DFT results

Calculations on VNbCB (R3m) (on the lattice of VNbCN) with DFT (PBE) yield a Fermi-surface average of vF of 3.818 10⁵ m/s.
With PW91, we obtain for B2 AlCo (Pm-3m) (remark: doubtful) a Fermi-surface average of vF of 2.931 10⁵ m/s.
With r2SCAN meta-GGA, we obtain for hexagonal CuPt (P-6m2, #187) (at the lattice parameters of NiPt) a Fermi-surface average of vF of 7.975 10⁵ m/s.
Calculations on rhombohedral AlBAsSb (R3m, #160) with rev-vdW-DF2 (remark: doubtful) yield a Fermi-surface average of vF of 8.914 10⁵ m/s.
Calculations on tetragonal PtNiGeSi (P4mm, #99) with r2SCAN meta-GGA yield a Fermi-surface average of vF of 6.864 10⁵ m/s.
Calculations on orthorhombic SnPbGe2 (Pmm2, #25) with r2SCAN meta-GGA yield a Fermi-surface average of vF of 9.763 10⁵ m/s.
With r2SCAN+rVV10, we obtain for tetragonal Ga3Al (I4/mmm, #139) (P = 16 GPa) (remark: doubtful) a Fermi-surface average of vF of 15.65 10⁵ m/s.
With DFT-LDA, we obtain for Ti2SiGe (P-6m2) (-2% biaxial strain in the (11-20) plane) a Fermi-surface average of vF of 3.158 10⁵ m/s, an energy relative to the unstrained structure of 5.568 meV/atom and an average in-plane normal stress (+ tensile, − compressive) of -2.482 GPa.
Calculations on hexagonal CoPd (P-6m2, #187) (at the lattice parameters of CoAg) with DFT (PBE) yield a Fermi-surface average of vF of 3.033 10⁵ m/s, a spin polarisation near the Fermi level of -75.74 % and a maximum local spin moment of 2.047 μ_B. As measured, unstrained CoPd (alloy, Fm-3m) has an ordered moment of 2 μB (for Co, neutron diffuse scattering).
Calculations on cubic CaHoPd2 (Fm-3m, #225) (-1.5% isotropic strain within the (001) plane) with DFT (PBEsol) (remark: not the ground state) yield a Fermi-surface average of vF of 1.076 10⁵ m/s, a spin polarisation near the Fermi level of -83.94 %, a maximum local spin moment of 3.540 μ_B, an energy relative to the unstrained structure of 2.481 meV/atom and an average in-plane normal stress (+ tensile, − compressive) of -1.691 GPa.
With DFT (PBE), we obtain for SiGe (P63/mmc) a Fermi-surface average of vF of 11.68 10⁵ m/s and a total energy with respect to the I-4m2 structure of 30.21 meV/atom.
With DFT (PBE), we obtain for hexagonal YPb2 (P6/mmm, #191) a Fermi-surface average of vF of 6.057 10⁵ m/s.